First-principles data

formula	space group	system	method	remark	result	lab value
Y6ScInN8	C2/m	-	DFT-LDA	-	volume per atom 13.4 Å3/atom	-
Hf2SnSiO8	Cmm2	+1.5% biaxial strain in the (010) plane, other dimensions held	GGA-PBE	-	average nearest-neighbor distance ⟨dNN⟩ 1.947 angstrom; shortest O nearest-neighbour distance 1.857 angstrom; longest O–X distance (X = first-shell neighbor) 2.126 angstrom	-
VReS4	-	freestanding sheet	GGA-PBE	-	E_vac − E_VBM 5.63 eV	-
Cs4MnAs2Cl12	R-3m	-	PET-OMat-S+D3(BJ) (machine-learned potential)	-	ΔHf -1.66 eV atom⁻¹	-
Ta3CN2	C2/m	-1% uniaxial strain along [100]	GGA-PBEsol	-	volume per atom 10.7 Å3/atom	-
Mg3ZnO4	P-43m	-1% biaxial strain in the (001) plane	GGA-PBE	-	volume per atom 12.2 Å3/atom	-
SnGeSe4	-	freestanding sheet	HSEsol	-	calculated smallest valence-to-conduction band gap at the same k-point 0.963 eV	-
Bi2Sb2S3Te3	Cm	-	PBE+D3(BJ)	-	unit-cell edge length a 19.41 angstrom; unit-cell parameter b 4.141 angstrom; unit cell dimension c 7.169 angstrom; mass density 6.612 g/cc; average nearest-neighbor distance ⟨dNN⟩ 2.825 angstrom; lattice parameter β (conventional cell) 96.29 °	-
PbSnSSe	P-6m2	-	MS2	-	calculated smallest valence-to-conduction band gap at the same k-point 0.931 eV	-
BeSe	P63/mmc	-	GFN1-xTB (tight binding)	-	ΔE relative to the ZB phase 777.3 meV atom⁻¹	-
CdI2-type platinum diselenide	-	-2% biaxial strain in the (0001) plane	PBE+D3(BJ)	-	volume per atom 19.6 Å3/atom	unstrained PtSe2 (P-3m1): volume = 20.18 Å³/atom (diffraction)
Ba2Au3Sb3O8	R32	-	revTPSS	-	calculated energy band gap 0.00 eV	-
BiSbO4 (bismuth antimonate)	Cmmm	-	MACE-MPA-0 (machine-learned potential)	without LO-TO splitting	highest optical phonon frequency at Γ 684 cm-1	BiSbO4 (C2/c): highest zone-centre phonon = 783 cm⁻¹ (powder, Raman)
MgZn2Se3	P3m1	-	HSE06@PBE	-	calculated smallest valence-to-conduction band gap at the same k-point 2.534 eV	-
V2In4O9	Pbam	-	PBE+U	-	unit-cell edge length a 7.526 angstrom; unit-cell parameter b 9.121 angstrom; unit cell dimension c 7.028 angstrom	-
Mg3ZnSe4	Cmmm	-	r2SCAN+rVV10	-	calculated smallest valence-to-conduction band gap at the same k-point 1.166 eV	-
Zr3TiSi4	Pm	-2% uniaxial strain along [010]	r²SCAN	-	volume per atom 16.8 Å3/atom	-
Ba4Y2ScInSe10	Cm	-	GGA-PBEsol	-	direction-averaged hole mass mh (harmonic mean) 0.459 m₀	-
Al3As2Sb	Imm2	+1.6% uniaxial strain along [100]	PET-MAD-S 1.6+D3(BJ) (machine-learned potential)	-	lowest zone-center optical phonon frequency (negative if imaginary) 77.64 cm-1	-
WO3 (tungstic oxide)	Cmcm	+4.5% shear strain between [001] and [100]	GGA-PBE	-	longest O–X distance (X = first-shell neighbor) 1.911 angstrom	-
hexagonal-diamond Ge	P63/mmc	-	AM05	-	G_Hill 49.26 GPa; Hill-averaged Young's modulus 119.5 GPa; elastic stiffness coefficient c11 136.9 GPa; elastic stiffness coefficient c12 35.81 GPa; elastic stiffness coefficient c13 30.14 GPa; elastic stiffness coefficient c33 158.0 GPa	Ge (Fd-3m): shear modulus = 54.8 GPa, Young's modulus = 132 GPa
SnSi3	Pmma	+1.5% uniaxial strain along [010]	GGA-PBE	-	uniaxial stress σ (positive in tension) 1.407 GPa	-
Zn2SnGeN4	Pc	+1.5% uniaxial strain along [001], other dimensions held	GGA-PBE	-	average nearest-neighbor distance ⟨dNN⟩ 1.977 angstrom; shortest N nearest-neighbour distance 1.887 angstrom; longest N–X distance (X = first-shell neighbor) 2.143 angstrom	-
Ti3PdSi4	Pm	-	GGA-PBEsol	-	ΔHf -0.64 eV atom⁻¹	-